Simulation summary

Task: estimate the PBE+D3(BJ) result for Sn4S5Se3 (#8) (uniaxially strained by -3% along [010]).
Answer: theoretical direct band gap 0.777 eV
Experimentally, unstrained SnS1.25Se0.75 (alloy, P-3m1) has an optical gap of 1.71 eV (300 K, piezoreflectance).

Q: What does GW (G₀W₀@PBE) give for ScBN2 (#156)?
A: The theoretical direct band gap is 3.043 eV.

Q: What does HSE06@PBE give for WMo3S8 (P-6m2) (-1.6% biaxial strain in the (0001) plane)?
A: The theoretical direct band gap is 2.296 eV.

Task: estimate the HSE06@PBE result for wurtzite GaN (P63mc) (-1.5% biaxial strain in the (11-20) plane).
Answer: theoretical direct band gap 3.329 eV
In experiments on unstrained GaN (hexagonal, P63mc), the band gap is 3.4 eV.

Q: What does TPSS give for scandium orthoaluminate (#146) (-0.5% equibiaxial strain in (0001))?
A: The theoretical direct band gap is 4.730 eV.

Task: estimate the GW (G₀W₀@PBE) result for Al4TeSeS2 (#156) (+0.5% equibiaxial strain in (0001)).
Answer: theoretical direct band gap 2.332 eV

Q: What does HSE06+D3(BJ)-ATM give for Y2InN3 (#164) (pressure: 10 GPa)?
A: The theoretical direct band gap is 3.025 eV.

Task: estimate the HSE06 result for In3GaN4 (#156) (+1% equibiaxial strain in (0001)).
Answer: theoretical direct band gap 0.997 eV

Task: estimate the LAK result for GaAlO3 (#8).
Answer: theoretical direct band gap 4.401 eV
In the lab, GaAlO3 (alloy, R-3c) shows a band gap of 6.45 eV (film, XPS energy-loss onset).

Q: What does HSE06@PBE give for In3AlGaAs5 (Cm) (+1% uniaxial strain along [010])?
A: The theoretical direct band gap is 0.812 eV.

Task: estimate the HSE06@PBE result for InGaAlN3 (#156) (+1.5% equibiaxial strain in (0001)).
Answer: theoretical direct band gap 1.645 eV

Q: What does GW (G₀W₀@PBE) give for Al3PAs2 (#156) (+1.5% shear deformation between [11-20] and [0001])?
A: The theoretical direct band gap is 2.642 eV.